DFT results

DFT (LDA) gives Cu2 Se2 Te1 Ti1 (Imm2, orthorhombic) (biaxial ε∥ = +1.5%, (001) plane) an electron band mass of 1.14 m0.
DFT (PBEsol) predicts that Co2 Li1 Zr2 (Immm, orthorhombic) (ε_[010] = -1%, uniaxial) has a strain energy Es of 0.796 meV per atom and a tension-positive uniaxial stress of -1.459 GPa.
PET-OMat-S (machine-learned potential) gives Al3 In4 N2 Sb5 (R3m, rhombohedral) a min. optical phonon freq. at Γ (imag. as negative) of -153.4 1/cm.
DFT (LDA) gives C₆H₈N₂O₂ (P2₁/c, monoclinic) (at 1.5 GPa) a calculated band gap of 2.0 eV.
DFT (r2SCAN) gives F6 Rh1 Tl2 (Fm3̄m, cubic) a cell volume per atom of 17 Å³/atom.
DFT (PBEsol) gives Ta2O5 (Pmmn) (-1% uniaxial strain along [100]) a calculated band gap of 2.2 eV. Experiment gives unstrained Ta2O5 (phase not stated) a band gap of 3.85 eV (crystalline).
r2SCAN+D3(BJ) predicts that Hf1 S8 Sn1 Ti2 (P3m1, trigonal) (at 2 GPa) has an orientationally averaged effective hole mass (harmonic average) of 0.814 m0.
hybrid DFT (HSE06) gives Ca3 La1 Rh4 Sn8 (Cm, monoclinic) (at 1 GPa) a calculated band gap of 0.0 eV.
DFT (PBEsol) predicts that ordered ScRu₂Ga₀.₅In₀.₅ (P4/mmm, tetragonal) has a D(E) averaged from about 0.2 eV below to about 0.2 eV above EF of 1.158 states/eV per atom.
EAM (force field) gives TiCo4Pt (F-43m) (-1% biaxial strain in the (111) plane) a cell volume per atom of 12 Å³/atom.
DFT (r2SCAN) predicts that Co1 Ni1 Ru4 Ta2 (P4/mmm, tetragonal) (ε_[001] = -3%, uniaxial) has a ⟨ε⊥⟩ of 1.310 %.
DFT (PBEsol) gives Sc4RuRh (I422) (at 4 GPa) a D(E) averaged from about 0.2 eV below to about 0.2 eV above EF of 1.013 states/eV per atom, a shear modulus (VRH average) of 30.52 GPa, a Young's modulus (Voigt–Reuss–Hill average) of 84.21 GPa, an elastic tensor component C11 of 172.7 GPa, an elastic tensor component C12 of 106.6 GPa and an elastic tensor component C13 of 71.80 GPa.
PET-OMat-S (machine-learned potential) gives BiNbO4 (Cmc21) (+1% uniaxial strain along [100]) a cell volume per atom of 15 Å³/atom. As measured, unstrained BiNbO4 (P-1) has a volume of 13.55 Å³/atom (diffraction).
DFT (LDA) gives Pt8Li (I4/mmm) a D(E) averaged from about 0.2 eV below to about 0.2 eV above EF of 0.994 states/eV per atom.
PBEsol0 gives beta-magnesium molybdate (biaxial ε∥ = -0.75%, (001) plane) a calculated band gap of 6.1 eV. In experiments on MgMoO4 (C2/m), the optical gap is 4.97 eV (the energy at which the edge's Urbach tails converge, from 100 to 500 K, by optical absorption, on a single crystal).
OFR2 gives Al1 Co2 Si1 (Fm3̄m, cubic) (AFM, alternating (111) planes) a net magnetic moment μ of 0.0 μB/atom.